## La1 Nb1 O4 in P$\bar{4}$m2
PBE results
remark: doubtful
mean electron mass: 0.68 electron masses

## Ge1 Si7 in P$\bar{4}$3m
PBE results
lowest optical phonon at the zone centre (negative if imaginary): 119.1 cm⁻¹

## RbAlF4 in P4/mmm
PET-MAD-S 1.6 (machine-learned potential) results
volume: 14.0 Å³ per atom
measured: volume = 14.07 Å³/atom (diffraction)

## Ge5 Si4 Sn1 in Cm, +0.8% uniaxial strain along [001]
GFN1-xTB (tight binding) results
theoretical smallest direct gap: 0.686 eV

## Fe4 Mg1 Ni1 O8 in R3m, -0.8% biaxial strain in the (0001) plane
rigid-ion Morse (force field) results
remark: not the ground state
volume: 10.0 Å³ per atom

## O1 S2 Sb2, nanosheet, +2.4% uniaxial strain in its plane, at right angles to a shortest lattice vector
PBEsol+D3 results
energy relative to the unstrained cell: 1.972 meV/atom
uniaxial stress, positive in tension: 0.618 N/m

## Cd1 Mg1 O4 Zn2 in Pm, +1.5% shear strain between [100] and [010]
SevenNet-l3i5 (machine-learned potential) results
energy relative to the unstrained cell: 0.294 meV/atom
shear stress: 0.468 GPa

## GaAl4P4As in R3m, at 8 GPa
r²SCAN+D4 results
theoretical smallest direct gap: 2.644 eV

## Ho2Fe14Ga3C2 in C2/m
PBE results
lattice constant a: 9.725 Å
lattice constant b: 8.528 Å
lattice constant c: 6.511 Å
β of the conventional cell: 98.80 °

## C1 N1 Ti1 W1 in R3m
r2SCAN results
volume: 10.0 Å³ per atom

## Co3 Cu4 Ni1 in C2, -0.5% biaxial strain in the (100) plane
PBEsol results
net moment: 0.63 μB per atom

## Mo2N in R-3m, +3.38% shear strain between [0001] and [1-100]
PBEsol results
mean distance to the nearest neighbour: 2.114 Å
shortest distance from N to its first shell of neighbours: 2.114 Å
longest distance from N to its first shell of neighbours: 2.131 Å

## TiRuIr2O8 in Pmmm, -1% biaxial strain in the (001) plane
MACE-MPA-0 (machine-learned potential) results
volume: 10.9 Å³ per atom

## Ge2 Hf1 O8 Zr1 in Pmm2
PBE+D3(BJ) results
theoretical smallest direct gap: 1.086 eV

## Bi2 Te3 in R$\bar{3}$m, -1.5% biaxial strain in the (0001) plane
PBEsol results
remark: doubtful: the gap is so narrow that the bands may be inverted
hole mass (harmonic mean over directions): 0.058 m_e
measured: unstrained Bi2 Te3 (R-3m): hole mass = 0.21 m_e (300 K)

## Cr1 Mo2 N4 V1 in P$\bar{3}$m1
PBE results
remark: doubtful
lattice constant a: 2.805 Å
lattice constant c: 10.88 Å
density: 7.854 g/cm³
mean distance to the nearest neighbour: 2.086 Å
shortest distance from N to its first shell of neighbours: 2.047 Å
longest distance from N to its first shell of neighbours: 2.181 Å

## Ge1 O4 Si1 in P2$_1$, +1.5% biaxial strain in the (001) plane
PBE results
energy relative to the unstrained cell: 0.638 meV/atom
mean in-plane stress, positive in tension: 0.749 GPa

## Li2 Nb2 O7 Pb1 in I4/mmm
r2SCAN results
theoretical band gap: 1.97 eV

## MgS in P63mc
PBE0 results
theoretical smallest direct gap: 5.111 eV

## Ge1 O4 Ti1 in F$\bar{4}$3m, at 1.5 GPa
PBEsol results
lowest optical phonon at the zone centre (negative if imaginary): -88.75 cm⁻¹

## SnSi3 in P3m1
r2SCAN results
volume: 23.6 Å³ per atom

## B1 N1 in P$\bar{6}$m2, at 0.5 GPa
GFN1-xTB (tight binding) results
remark: without LO-TO splitting
top optical phonon: 1258 cm⁻¹
measured: B1 N1 (hexagonal, AA' stacking, P63/mmc) at ambient pressure: highest zone-centre phonon = 1367 cm⁻¹ (infrared spectroscopy)

## Bi1 Ga2 La1 O6 in P$\bar{3}$m1
SevenNet-0 (machine-learned potential) results
energy of formation: -2.06 eV per atom

## Hf1 Mo2 Ta1 Zr2 in Imm2
PBEsol results
longest distance from Zr to its first shell of neighbours: 3.217 Å